First-principles data

| Compound | Space group | Theory | Cell volume per atom [Å3/atom] | measured |
|---|---|---|---|---|
| Cl$_4$Zr | P2/c | r2SCAN+D3 | 27.6 | volume = 27.82 Å³/atom (diffraction) |
| Cl$_4$Cs$_2$Cu | Pnma | HSEsol | 32.1 | volume = 32.85 Å³/atom (diffraction) |
| jeppeite (K2Ti6O13) | C2/m | r2SCANh | 12.6 | volume = 12.73 Å³/atom (diffraction) |
| Heusler AlHfPd$_2$ | - | rev-vdW-DF2 | 16.3 | - |
| cubic CoO | Fm$\bar{3}$m | optB86b-vdW | 9.0 | volume = 9.65 Å³/atom (diffraction) |
| beryllonite (BeNaO$_4$P) | - | HSE06+D3 | 10.4 | volume = 10.65 Å³/atom (diffraction) |
| Rb2CuCl4 | Cmce | BLYP | 32.7 | volume = 28.70 Å³/atom (diffraction) |
| BFe$_2$O$_{12}$P$_3$ | P6$_3$/m | r2SCAN+rVV10 | 11.3 | volume = 11.49 Å³/atom (293 K, diffraction) |
| alamosite (O$_3$PbSi) | - | BEEF-vdW | 15.8 | volume = 14.93 Å³/atom (diffraction) |
| Pb3BiV3O12 | Cc | r2SCAN meta-GGA | 16.5 | - |
| vacancy-ordered double perovskite Cs$_2$I$_6$Sn | - | PBE+D3 | 43.8 | volume = 43.67 Å³/atom (293 K, diffraction) |
| antifluorite GeMg$_2$ | - | PET-OMat (a learned potential that was trained on PBE), at its own relaxed structure and not DFT's | 21.9 | - |
| Th3P4-type N$_4$Zr$_3$ | - | optB88-vdW | 11.1 | volume = 10.94 Å³/atom (diffraction) |
| B2 MgY | Pm$\bar{3}$m | vdW-DF-cx | 26.8 | volume = 27.37 Å³/atom (diffraction) |
| Fe2CoGa | F-43m | MS2 | 11.4 | Fe2CoGa (Fm-3m): volume = 11.99 Å³/atom (diffraction) |
| cooperite (PtS) | - | MACE-MPA-0 (a learned potential that was trained on PBE), at its own relaxed structure and not DFT's | 19.1 | volume = 18.36 Å³/atom (diffraction) |
| hcp Sc | P63/mmc | SCAN | 24.9 | volume = 24.81 Å³/atom (diffraction) |
| C15 Fe$_2$Zr | - | HSE06+D3 | 15.0 | volume = 14.83 Å³/atom (diffraction) |
| Ag2MoO4 | Fd-3m | r2SCAN meta-GGA | 14.4 | volume = 14.45 Å³/atom (298 K, diffraction) |
| GdRh2 | Fd-3m | r2SCAN meta-GGA | 17.7 | - |
| NaO$_6$Si$_2$V | C2/c | PBE+D3 | 10.7 | volume = 10.67 Å³/atom (296 K, diffraction) |
| PRbSe$_6$ | Pca2$_1$ | DFT (PBEsol) | 28.1 | volume = 28.92 Å³/atom (293 K, diffraction) |
| Na$_2$O$_2$ | P$\bar{6}$2m | PET-OMATPES (a learned potential that was trained on r2SCAN), at its own relaxed structure and not DFT's | 12.0 | volume = 12.40 Å³/atom (diffraction) |
| Gd$_5$Si$_3$ | P6$_3$/mcm | DFT (PBEsol) | 24.5 | volume = 25.19 Å³/atom (diffraction) |
| kesterite-type Cu$_2$S$_4$SnZn | - | r2SCAN meta-GGA | 19.8 | volume = 20.02 Å³/atom (293 K, diffraction) |
| Tl4Nb2S11 | P-1 | r2SCAN meta-GGA | 26.7 | volume = 25.44 Å³/atom (diffraction) |
| Co$_3$O$_4$ | Fd$\bar{3}$m | DFT (PBE) | 9.5 | volume = 9.43 Å³/atom (296 K, diffraction) |
| Bi$_4$GeTe$_7$ | P$\bar{3}$m1 | DFT (PBEsol) | 32.2 | - |
| B2 CoHf | - | r2SCAN meta-GGA | 15.9 | volume = 15.84 Å³/atom (diffraction) |
| orthorhombic CKN | Pmmn | RPBE | 25.9 | - |
| sinoite (N$_2$OSi$_2$) | - | optB88-vdW | 12.0 | volume = 11.70 Å³/atom (diffraction) |
| half-Heusler NiSnTi | - | PBEsol, at 300 K with vibrations, on the crystal relaxed again in that | 17.0 | volume = 17.44 Å³/atom (diffraction) |